Within rVV10, RePt3S8 in #12 is found to have a density of states within about 0.4 eV of the Fermi energy of 0.349 states/eV per atom, a spin polarisation near the Fermi level of 2.46 % and a largest atomic spin magnetic moment of 1.196 μB.
Within SG4, AuGe4P2 in #12 is found to have a formation energy from the elements of 0.01 eV per atom.
RuCuAl4 in #123 ((001)-plane biaxial strain: +1.5%) was studied in r²SCAN, where its density of states within about 0.2 eV of the Fermi energy equals 0.424 states/eV per atom and its average of the two in-plane principal stresses (tension taken as positive) equals 2.476 GPa.
CoNiCuAl2 in #156 was studied in r²SCAN, where its formation energy from the elements equals -0.23 eV per atom.
Within LDA, Sr2Cu3O5 in #65 is found to have a density of states within about 0.2 eV of the Fermi energy of 0.319 states/eV per atom.
Within rev-vdW-DF2, InNbS3 in #11 ((100)-plane biaxial strain: -1%) is found to have a density of states within about 0.2 eV of the Fermi energy of 0.199 states/eV per atom, a strain energy of 1.703 meV/atom and an average of the two in-plane principal stresses (tension taken as positive) of -1.257 GPa.
Within HISS+SOC, LuNi4Ga2Al in #166 ((10-10)-plane biaxial strain: +0.5%) is found to have a calculated VBM–CBM gap of 0.00 eV.
Zn2InP2 in #139 was studied in PET-OMAD-S (machine-learned potential), where its lowest q = 0 optical phonon frequency ν_opt (minus sign if imaginary) equals 45.07 cm-1.
Within PBEsol, SrReF6 in #166 is found to have a calculated VBM–CBM gap of 1.62 eV.
Within HSE06, MnFe5CoGe in #10 (32% unlike-species pairs, P2/m ordering) (remark: doubtful: it includes the strain energy of another functional's geometry) is found to have an energy relative to the ordered Pm structure of -51.52 meV/atom.
Within PBEsol, CaTiH5 in Imma (remark: without LO-TO splitting) is found to have a highest Γ-point phonon frequency of 1758 cm-1.
FeS in P-6m2 (at 6 GPa) was studied in MS1 (remark: not the ground state), where its density of states within about 0.2 eV of the Fermi energy equals 0.685 states/eV per atom, its mean Fermi speed equals 3.887 10⁵ m/s, its spin polarisation near the Fermi level equals -10.94 % and its largest atomic spin magnetic moment equals 2.878 μB. In the lab, FeS (P-62c) at ambient pressure shows an ordered moment of 3.21 μB (for Fe).
TaRh2Al5 in I4/mmm was studied in TPSS, where its density of states within about 0.2 eV of the Fermi energy equals 0.173 states/eV per atom.
Within PBEsol, Mg2HfGeO6 in #146 (100% unlike-species pairs, R3 ordering) is found to have a mean atomic volume of 10.4 Å3/atom.
Within HSE06+D3(BJ), Pt3PdSe8 in R-3m (+1.8% shear strain between [11-20] and [0001]) is found to have a density of states within about 0.4 eV of the Fermi energy of 0.065 states/eV per atom.
LiCa2AgCl6 in R3 was studied in PET-MAD-S 1.6 (machine-learned potential), where its formation energy from the elements equals -2.18 eV per atom.
Rh3IrAl4 in P4/mmm (at 5 GPa) was studied in HSE12s, where its calculated VBM–CBM gap equals 0.00 eV.
ScNi6Zn in P-6m2 was studied in SevenNet-l3i5 (machine-learned potential), where its formation energy from the elements equals -0.26 eV per atom.
Al3Ga4N4P3 in #44 (+1.5% axial strain in the [010] direction) was studied in rev-vdW-DF2, where its mean atomic volume equals 14.9 Å3/atom.
Within LDA, ScAsS4 in I-4 is found to have a formation energy from the elements of -0.71 eV per atom.
NiPtAgCuGa4 in #25 (same cell size and shape as NiPtAgCuAl4) was studied in SOGGA, where its density of states within about 0.2 eV of the Fermi energy equals 0.318 states/eV per atom.
Within r2SCAN+D3(BJ), IrTeF in #156 is found to have an incompressibility of 62 GPa.
GeBi2Sb2Te7 in #164 (-0.75% axial strain in the [11-20] direction) was studied in HSE06@PBE, where its calculated E_g (direct) equals 0.517 eV.
Within HSEsol, AlB2-type CrB2 ((0001)-plane biaxial strain: -1%) is found to have a density of states within about 0.2 eV of the Fermi energy of 0.170 states/eV per atom, a spin polarisation near the Fermi level of 21.86 % and a largest atomic spin magnetic moment of 2.330 μB. Experiment gives unstrained CrB2 (hexagonal C32 (AlB2-type), P6/mmm) an ordered moment of 0.5 μB (single crystal, for Cr, neutron scattering).